DFT results

AlInB₂N₄ in I4̄2m, tetragonal
functional: MACE-MPA-0 (machine-learned potential)
average volume per atom: 9.2 Å³ per atom

Ba2LaTaO6 in P21/c, +2.4% biaxial strain in the (010) plane
functional: HSE06 hybrid DFT
average volume per atom: 16.5 Å³ per atom

Sc3SnN2 in P63/mmc, at 6 GPa
functional: MS0
average volume per atom: 14.5 Å³ per atom

Pb₉Sn₂Si₅ in R3m, rhombohedral
functional: DFT (PBEsol)
average volume per atom: 27.3 Å³ per atom

C₃S₈ in P1̄, triclinic, external pressure of 3 GPa
functional: r2SCAN+D3(BJ)
average volume per atom: 17.8 Å³ per atom
lab value: C3S8 (P-1) at ambient pressure: volume 20.98 Å³/atom (diffraction)

NiBaCl₆ in R3̄m, rhombohedral, external pressure of 4 GPa
functional: DFT (PBEsol)
average volume per atom: 21.0 Å³ per atom

LaBaGe₂ in Cmcm, orthorhombic
functional: DFT (PBEsol)
average volume per atom: 28.9 Å³ per atom

CoTiSi in Pnma, orthorhombic
functional: DFT (PBEsol)
average volume per atom: 12.6 Å³ per atom

GaCuZn₂Se₄ in Pmm2, orthorhombic
functional: r2SCAN meta-GGA
average volume per atom: 22.5 Å³ per atom

GaSr₃ in P4/mmm, tetragonal
functional: PET-OMat-S (machine-learned potential)
average volume per atom: 42.0 Å³ per atom

C₃₀H₃₆Br₂N₂O₄ in P1̄, triclinic
functional: HSE06+D3
average volume per atom: 9.4 Å³ per atom
lab value: volume 9.52 Å³/atom (153 K, diffraction)

NiTi₇ in Im3̄m, cubic
functional: PET-OMat-S (machine-learned potential)
average volume per atom: 16.1 Å³ per atom

GeSe₂ in R3̄m, rhombohedral
functional: r2SCAN+D3(BJ)
average volume per atom: 23.3 Å³ per atom

GaAlB₄ in C2/m, monoclinic
functional: r2SCAN meta-GGA
average volume per atom: 8.9 Å³ per atom

InB₄P₂As₃ in Imm2, orthorhombic
functional: vdW-DF
average volume per atom: 16.1 Å³ per atom

C4O2S4 in P21/c, at 1.5 GPa
functional: HSE06+D3
average volume per atom: 15.8 Å³ per atom
lab value: C4O2S4 (P21/c) at ambient pressure: volume 17.27 Å³/atom (293 K, diffraction)

K2AgAuS2 in P-6m2, P-6m2 order with 50% unlike pairs
functional: DFT (PBEsol)
average volume per atom: 24.3 Å³ per atom

Pb₂Hg₂MgSe₅ in I4̄m2, tetragonal
functional: PET-OMAD-S (machine-learned potential)
average volume per atom: 31.8 Å³ per atom

Cu₁₂Al₃Ti in Fmm2, orthorhombic, uniaxially strained by +1% along [100]
functional: DFT (PBEsol)
average volume per atom: 12.1 Å³ per atom

FeCoSi in Pnma
functional: DFT (PBEsol)
average volume per atom: 10.5 Å³ per atom

ZrHfB₄ in P6/mmm, hexagonal, biaxially strained by -3% in the (101̄0) plane
functional: HSE06 hybrid DFT
average volume per atom: 9.5 Å³ per atom

CoAl2 in Fddd
functional: r2SCAN meta-GGA
average volume per atom: 13.5 Å³ per atom

Al₃Zr₅ in I4/mcm, tetragonal
functional: r2SCAN meta-GGA
average volume per atom: 20.6 Å³ per atom

Cd3BeSeTe3 in P3m1
functional: r2SCAN0
average volume per atom: 30.0 Å³ per atom

YbLaH₂O₄ in Pm, monoclinic
functional: r2SCAN+rVV10
average volume per atom: 11.6 Å³ per atom

Al₃Nb₄ in P6/mmm, hexagonal
functional: PET-OMAD-S (machine-learned potential)
average volume per atom: 16.4 Å³ per atom

Ag₂SrSiTe₃Se in P1, triclinic
functional: DFT (PBEsol)
average volume per atom: 27.9 Å³ per atom

Hg₅CdTe₆ in P3m1, trigonal
functional: r2SCAN meta-GGA
average volume per atom: 35.6 Å³ per atom

AuHfF₆ in R3̄, rhombohedral
functional: SevenNet-0 (machine-learned potential)
average volume per atom: 17.0 Å³ per atom

PtNi₃Ti₃Sb₄ in Cm, monoclinic
functional: DFT (PBEsol)
average volume per atom: 18.7 Å³ per atom

Al₂CuNiRu in P3m1, trigonal, external pressure of 3 GPa
functional: PET-OMat-S (machine-learned potential)
average volume per atom: 14.0 Å³ per atom

AlPt₂ in Pnma, orthorhombic, biaxially strained by -2.4% in the (010) plane
functional: r2SCAN meta-GGA
average volume per atom: 14.3 Å³ per atom